{"formula": "Pb2InN", "sg": "Cmcm", "xc": "PET-MAD-S 1.6 (machine-learned potential)", "heat of formation [eV atom⁻¹]": 0.38}
{"formula": "Ag3AsO3", "sg": "No. 161", "xc": "PBE+D3", "heat of formation [eV atom⁻¹]": -0.51}
{"formula": "Zr2SrCaO6", "sg": "No. 123", "xc": "PBEsol", "heat of formation [eV atom⁻¹]": -3.27}
{"formula": "VTaO5", "sg": "No. 6", "xc": "PBE", "remark": "doubtful: it includes the strain energy of another functional's geometry", "heat of formation [eV atom⁻¹]": -2.46}
{"formula": "Ru5CoSi2Ge", "sg": "Amm2", "xc": "revPBE", "remark": "doubtful: it includes the strain energy of another functional's geometry", "heat of formation [eV atom⁻¹]": -0.18}
{"formula": "TiHfCN", "sg": "No. 160", "xc": "revPBE", "remark": "doubtful: it includes the strain energy of another functional's geometry", "heat of formation [eV atom⁻¹]": -1.36}
{"formula": "In3P2As", "sg": "No. 44", "xc": "PBEsol+D3", "heat of formation [eV atom⁻¹]": -0.20}
{"formula": "AlCu", "sg": "No. 166", "lab value": "AlCu (C2/m): formation enthalpy = -9.8 kcal/mol (298 K)", "xc": "PET-MAD-S 1.6 (machine-learned potential)", "heat of formation [eV atom⁻¹]": -0.11}
{"formula": "Sc2Ge2Te5", "sg": "No. 156", "case": "P3m1 atomic arrangement with 14% mixed pairs", "xc": "LDA", "remark": "doubtful: it includes the strain energy of another functional's geometry", "heat of formation [eV atom⁻¹]": -0.65}
{"formula": "NiIr2PtSi4", "sg": "No. 6", "xc": "r2SCAN+rVV10", "remark": "doubtful: it includes the strain energy of another functional's geometry", "heat of formation [eV atom⁻¹]": -0.71}
{"formula": "ordered CdS0.5Se0.5", "sg": "No. 186", "xc": "PET-MAD-S 1.6 (machine-learned potential)", "heat of formation [eV atom⁻¹]": -0.79}
{"formula": "cubic perovskite BaMoO3", "sg": "Pm-3m", "lab value": "formation enthalpy = -1227 kJ/mol (give or take 0.031, at 298 K, by bomb calorimetry and emf)", "xc": "PBE", "heat of formation [eV atom⁻¹]": -2.38}
{"formula": "MoRe", "sg": "Cmm2", "xc": "PW91", "remark": "doubtful: it includes the strain energy of another functional's geometry", "heat of formation [eV atom⁻¹]": 0.12}
{"formula": "Nb2VCN2", "sg": "No. 187", "xc": "LDA", "heat of formation [eV atom⁻¹]": -1.24}
{"formula": "TaPtSe4", "sg": "P2/m", "xc": "LDA", "remark": "doubtful: it includes the strain energy of another functional's geometry", "heat of formation [eV atom⁻¹]": -0.46}
{"formula": "B4P2AsSb", "sg": "No. 8", "xc": "PET-MAD-S 1.6 (machine-learned potential)", "heat of formation [eV atom⁻¹]": -0.10}
{"formula": "Cd3P2", "sg": "No. 224", "lab value": "Cd3P2 (P42/nmc): formation enthalpy = -27.4 kcal/mol (298 K)", "xc": "SevenNet-0 (machine-learned potential)", "heat of formation [eV atom⁻¹]": 0.09}
{"formula": "TmCoZn2As3", "sg": "Pnma", "xc": "PBE", "heat of formation [eV atom⁻¹]": -0.38}
{"formula": "GeSi4C5", "sg": "R3m", "xc": "SCAN", "remark": "doubtful: it includes the strain energy of another functional's geometry", "heat of formation [eV atom⁻¹]": 0.59}
{"formula": "Ag4OS", "sg": "No. 215", "xc": "PBE", "heat of formation [eV atom⁻¹]": -0.09}
{"formula": "ordered Ti0.5Zr0.5O2", "sg": "No. 115", "lab value": "ZrTiO4 (alloy, Pbcn): formation enthalpy = -2024 kJ/mol (298 K, oxide-melt solution calorimetry)", "xc": "BLYP", "heat of formation [eV atom⁻¹]": -3.33}
{"formula": "Hf2ZrBa3O9", "sg": "No. 65", "xc": "PBE", "heat of formation [eV atom⁻¹]": -3.35}
{"formula": "Pb3ZrSn2O9", "sg": "P4mm", "xc": "r2SCAN", "remark": "doubtful: it includes the strain energy of another functional's geometry", "heat of formation [eV atom⁻¹]": -1.99}
{"formula": "MoWGe2Si2", "sg": "No. 8", "xc": "SevenNet-l3i5 (machine-learned potential)", "heat of formation [eV atom⁻¹]": -0.22}